At the PET-MAD-S 1.6 (machine-learned potential) level, TaNbAsP (space group Pc) shows a volume per atom of 16.7 Å^3/atom.
According to PBE+D3(BJ), trigonal titanium disulfide (space group P-3m1) has a volume per atom of 17.9 Å^3/atom. Measurements on it find a volume of 19.14 Å³/atom (diffraction).
At the Stillinger-Weber (force field) level, monoclinic Cd6SeSTe4 (space group Cm) shows a volume per atom of 31.2 Å^3/atom.
According to AM05, rhombohedral CdHgSeTe (space group R3m) has a volume per atom of 32.1 Å^3/atom.
At the PBE level, trigonal barium cadmium phosphide BaCd2P2 (space group P-3m1) shows a volume per atom of 26.1 Å^3/atom.
At the PBE level, tetragonal hafnium niobium oxide HfNbO4 (space group I4_1/amd) shows a volume per atom of 10.7 Å^3/atom.
According to GFN1-xTB (tight binding), monoclinic Al4PSbAs2 (space group Pm) has a volume per atom of 22.3 Å^3/atom.
According to EAM (force field), orthorhombic intermetallic PtNi5 (space group Pmmm) has a volume per atom of 11.3 Å^3/atom.
At the LDA level, SnSi5 (space group Cm) shows a volume per atom of 22.0 Å^3/atom.
According to r2SCAN, monoclinic intermetallic Ag2CuAl (space group Cm) has a volume per atom of 15.1 Å^3/atom.
At the PET-MAD-S 1.6+D3(BJ) (machine-learned potential) level, orthorhombic AlBN2 (space group Pmn2_1) shows a volume per atom of 7.9 Å^3/atom.
At the PET-OMat-S (machine-learned potential) level, WMoN2 (space group P3m1) shows a volume per atom of 11.9 Å^3/atom.
According to r2SCAN, orthorhombic titanium nickel germanide TiNiGe2 (space group Pmn2_1) has a volume per atom of 14.7 Å^3/atom.
At the r2SCAN level, monoclinic Au4AsP5 (space group Cm) shows a volume per atom of 19.6 Å^3/atom.
According to SevenNet-l3i5+D3(BJ) (machine-learned potential), rhombohedral CuHFCl (space group R3m) has a volume per atom of 17.9 Å^3/atom.
According to PET-OMat-S (machine-learned potential), ZnPt (space group P213) has a volume per atom of 15.0 Å^3/atom. Measurements on ZnPt (P4/mmm) find a volume of 14.40 Å³/atom (diffraction).
According to Stillinger-Weber (force field), CdHgZnTe3 (space group P1) has a volume per atom of 31.9 Å^3/atom.
At the PBE level, rhombohedral BAlSb2 (space group R3m) shows a volume per atom of 24.1 Å^3/atom.
At the PET-OMat-S (machine-learned potential) level, orthorhombic Pt3SiGe (space group Cmcm) shows a volume per atom of 15.9 Å^3/atom.
At the revPBE level, cubic In4Sb3As (space group P-43m) shows a volume per atom of 35.7 Å^3/atom.
According to PET-OMat-S (machine-learned potential), orthorhombic gallium aluminum phosphide GaAlP2 (space group Pmc2_1) has a volume per atom of 20.9 Å^3/atom.
At the PBEsol level, Ga2PAs (space group Pmn21) shows a volume per atom of 21.3 Å^3/atom.
According to SevenNet-0 (machine-learned potential), orthorhombic titanium zirconium ruthenium oxide Ti2ZrRuO8 (space group Immm) has a volume per atom of 11.4 Å^3/atom.
At the PET-OMat-S (machine-learned potential) level, Cu2GeSe4 (space group I-42m) shows a volume per atom of 23.1 Å^3/atom.